Computed values

[optB88-vdW] Ti5Fe4Rh (P4/mmm): formation energy from the elements = -0.52 eV/atom
[GAM] Lu₃IrCo₂ (P3̄m1) (remark: doubtful: it includes the strain energy of another functional's geometry): formation energy from the elements = -0.14 eV/atom
[SCAN] TiTaIrRu₅ (Pmm2) (remark: doubtful: it includes the strain energy of another functional's geometry): formation energy from the elements = -0.32 eV/atom
[hybrid DFT (HSE06)] CsCl-type calcia (remark: doubtful: it includes the strain energy of another functional's geometry): formation energy from the elements = -2.50 eV/atom [lab value: CaO (Fm-3m): formation enthalpy = -635.09 kJ/mol]
[DFT (PBEsol)] HfTiCoSi₂ (I4̄m2): formation energy from the elements = -0.31 eV/atom
[DFT-LDA] Zr3Ta3Ir2 (Pmm2) (remark: doubtful: it includes the strain energy of another functional's geometry): formation energy from the elements = -0.43 eV/atom
[DFT (PBEsol)] Pd₂InBi₃ (Amm2): formation energy from the elements = -0.18 eV/atom
[DFT (r2SCAN)] HfAlGa₂ (P4/mmm): formation energy from the elements = -0.38 eV/atom
[DFT (r2SCAN)] Cs2SnF2Br2Cl2 (Fmmm): formation energy from the elements = -2.09 eV/atom
[SOGGA] ordered Hf₀.₅Zr₀.₅In₃ (P4/nmm) (remark: doubtful: it includes the strain energy of another functional's geometry): formation energy from the elements = -0.24 eV/atom
[N12] Ti4ZrC4 (I4/m): formation energy from the elements = -0.78 eV/atom
[DFT (PBEsol)] lithium hexafluorotantalate (P4₂/mcm): formation energy from the elements = -3.18 eV/atom
[hybrid DFT (HSE06)] Cu2PdAuSn2 (P4/nmm) (remark: doubtful: it includes the strain energy of another functional's geometry): formation energy from the elements = -0.22 eV/atom
[MACE-MPA-0 (machine-learned potential)] ordered Mg₂Zr₀.₅Ti₀.₅O₄ (P1̄): formation energy from the elements = -2.99 eV/atom
[DFT (PBEsol)] diplatinum silicide (P6₃/mmc): formation energy from the elements = -0.47 eV/atom [lab value: Pt2Si (I4/mmm): formation enthalpy = -0.64 eV/atom (298.15 K, calorimetry)]
[DFT (r2SCAN)] AgSbSe (Pnma): formation energy from the elements = -0.13 eV/atom
[DFT (PBEsol)] Sc₄Ni (I4/m): formation energy from the elements = -0.18 eV/atom
[DFT-LDA] ordered In₀.₂₅Sc₀.₇₅N (R3m) (remark: doubtful: it includes the strain energy of another functional's geometry): formation energy from the elements = -1.69 eV/atom
[WC] FeCo2Pt (P4/mmm) (remark: doubtful: it includes the strain energy of another functional's geometry): formation energy from the elements = -0.08 eV/atom
[DFT (r2SCAN)] dicobalt nitride (P4₂/mnm) (remark: doubtful: two programs disagree under PBEsol): formation energy from the elements = 0.16 eV/atom
[DFT-LDA] CSn₄ (I4₁/amd) (remark: doubtful: it includes the strain energy of another functional's geometry): formation energy from the elements = 0.66 eV/atom
[r2SCAN+rVV10] SnReMoS₆ (P3m1): formation energy from the elements = -0.48 eV/atom
[rVV10] UNi₂ (Cmcm) (remark: doubtful: it includes the strain energy of another functional's geometry): formation energy from the elements = -0.17 eV/atom [lab value: UNi2 (P63/mmc): formation enthalpy = -113.7 kJ/mol, or -0.3927 eV/atom (295 K, solution calorimetry in liquid aluminium)]
[r2SCAN-L] Mg₄Pt₃Al (P4/mmm) (remark: doubtful: it includes the strain energy of another functional's geometry): formation energy from the elements = -0.68 eV/atom